DFT results

With PET-MAD-S 1.6 (machine-learned potential), we obtain for orthorhombic Hf₂NbN₃ in Immm, No. 71 a lowest optical phonon at the zone centre (negative if imaginary) of -92.35 cm⁻¹.
With PBEsol, we obtain for trigonal Sc₂AuGa₃ in P3m1, No. 156 (remark: without LO-TO splitting) a highest zone-center phonon of 248 cm⁻¹.
Calculations on SrCu2Sn in R-3m with MACE-MPA-0 (machine-learned potential) yield a formation energy of -0.3 eV per atom.
With r2SCAN, we obtain for monoclinic Cd₆S₂Te₃Se in Cm, No. 8 a formation energy of -0.6 eV per atom.
Calculations on orthorhombic ordered Ta₁.₅Nb₂.₅Au in Amm2, No. 38 (at a pressure of 2 GPa) with HSE06 yield a volume of 18 Å³ per atom.
With SG4, we obtain for rock-salt HfC in Fm-3m (+2% biaxial strain in the (111) plane) a density of states within about 0.2 eV of the Fermi level of 0.147 states/eV per atom, an energy relative to the unstrained cell of 16.10 meV/atom and a mean in-plane stress, positive in tension of 10.33 GPa.
Calculations on monoclinic Nb₂TaMo₃ in P2/m, No. 10 with LDA (remark: doubtful: it includes the strain energy of another functional's geometry) yield a formation energy of -0.1 eV per atom.
Calculations on tetragonal Ta₅Fe in P4/mmm, No. 123 (ε_biax = +2.4% in the (100) plane, all other strains zero) with HSEsol yield a magnetic moment of 0.1 μB per atom.
With HSE06, we obtain for orthorhombic Pd₅Hg in Cmmm, No. 65 (in the Pd₅Zn lattice) a theoretical band gap of 0.0 eV.
With PBEsol, we obtain for monoclinic InB₃P₂Sb₂ in C2, No. 5 a formation energy of 0.2 eV per atom.
Calculations on orthorhombic zirconium germanate in Cmmm, No. 65 with LDA yield an electron effective mass of 0.38 electron masses.
Calculations on rhombohedral CdB₂TiO₆ in R-3, No. 148 with SevenNet-0 (machine-learned potential) yield an elastic constant C44 of 35.29 GPa, a Poisson's ratio (Hill average) of 0.318, a longitudinal speed of sound in a polycrystal of 6.714 km/s, a transverse speed of sound in a polycrystal of 3.466 km/s and an elastic Debye temperature of 528.2 K.
Calculations on hexagonal LiIBr₂ in P6₃/mmc, No. 194 with SevenNet-l3i5 (machine-learned potential) (remark: without LO-TO splitting) yield a highest zone-center phonon of 216 cm⁻¹.
With PET-MAD-S 1.6+D3(BJ) (machine-learned potential), we obtain for tetragonal ordered Ga₀.₅Al₀.₅P₀.₅Sb₀.₅ in P-4m2, No. 115 a formation energy of -0.3 eV per atom.
Calculations on AuSH in P-1 with LDA yield a theoretical band gap of 0.5 eV.
Calculations on monoclinic Y₂C₃N₆ in C2/m, No. 12 with PET-MAD-S 1.6 (machine-learned potential) yield a shear modulus (Hill average) of 44.46 GPa, a Young's modulus (Hill average) of 116.5 GPa, a Poisson's ratio (Hill average) of 0.311, a longitudinal speed of sound in a polycrystal of 6.786 km/s, a transverse speed of sound in a polycrystal of 3.556 km/s and an elastic Debye temperature of 506.4 K.
Calculations on cubic IrPdCuGa in F-43m, No. 216 (at a pressure of 2.5 GPa) with HSE06 yield a lowest optical phonon at the zone centre (negative if imaginary) of 156.4 cm⁻¹.
Calculations on Y2CrN3 in C2/m with PBEsol yield a magnetic moment of 0.0 μB per atom.
With HSE06, we obtain for CrB-type niobium monoboride (biaxially strained by +1.6% in the (001) plane) a lowest optical phonon at the zone centre (negative if imaginary) of 205.8 cm⁻¹.
Calculations on orthorhombic Zn₃Al₅ in Cmmm, No. 65 with r2SCAN yield a volume of 16 Å³ per atom.
Calculations on tetragonal MgGa₂PbN₄ in I-42m, No. 121 with WC yield an electron effective mass of 0.08 electron masses.
Calculations on rhombohedral Ag₃TaSSe₃ in R3m, No. 160 with PET-MAD-S 1.6+D3(BJ) (machine-learned potential) (remark: without LO-TO splitting) yield a highest zone-center phonon of 380 cm⁻¹.
With r2SCAN, we obtain for FePtCoNi5 in P4/mmm a density of 10.97 g/cm³, a mean distance to the nearest neighbour of 2.491 Å, a lattice constant a of 3.570 Å, a lattice constant c of 7.165 Å and a mean distance from the Co site to its 12 nearest neighbours of 2.560 Å.
Calculations on tetragonal ordered Mg₀.₆Hg₀.₄Se in I-4m2, No. 119 with PET-MAD-S 1.6 (machine-learned potential) (remark: without LO-TO splitting) yield a highest zone-center phonon of 315 cm⁻¹.
Calculations on trigonal TlGeSbBr₆ in P312, No. 149 with r2SCAN yield a lowest optical phonon at the zone centre (negative if imaginary) of -61.40 cm⁻¹, a mean electronic relative permittivity of 4.702 and a long-wavelength refractive index (mean over directions) of 2.168.
With PET-OMAD-S+D3(BJ) (machine-learned potential), we obtain for triclinic PdS₂Cl₆ in P-1, No. 2 (at a pressure of 4 GPa) (remark: doubtful: it relaxed to a cell whose proportions differ from the given one's by over 8%) a lowest optical phonon at the zone centre (negative if imaginary) of 69.26 cm⁻¹.
With HSE06, we obtain for hexagonal TiPtIn in P6₃/mmc, No. 194 a lowest optical phonon at the zone centre (negative if imaginary) of 56.59 cm⁻¹.
With r2SCAN, we obtain for tetragonal LiCuGa₂Se₄ in I-42m, No. 121 (uniaxially strained by +1% along [100], zero transverse strain) (remark: without LO-TO splitting) a highest zone-center phonon of 373 cm⁻¹.
Calculations on orthorhombic CaAu₂ in Imma, No. 74 with optB88-vdW yield a density of states within about 0.2 eV of the Fermi level of 0.311 states/eV per atom.
Calculations on Na3LuCl6 in R3 with PBEsol yield an elastic Debye temperature of 198.1 K.
With r2SCAN, we obtain for L12 Pt3Pb in Pm-3m a lattice constant a of 4.093 Å, a density of 19.19 g/cm³ and a mean distance to the nearest neighbour of 2.894 Å. Experimentally, it has a = 4.058 Å (diffraction).
Calculations on trigonal MoAlN₂ in P3m1, No. 156 with HSE06 (remark: doubtful: it includes the strain energy of another functional's geometry) yield a formation energy of -0.6 eV per atom.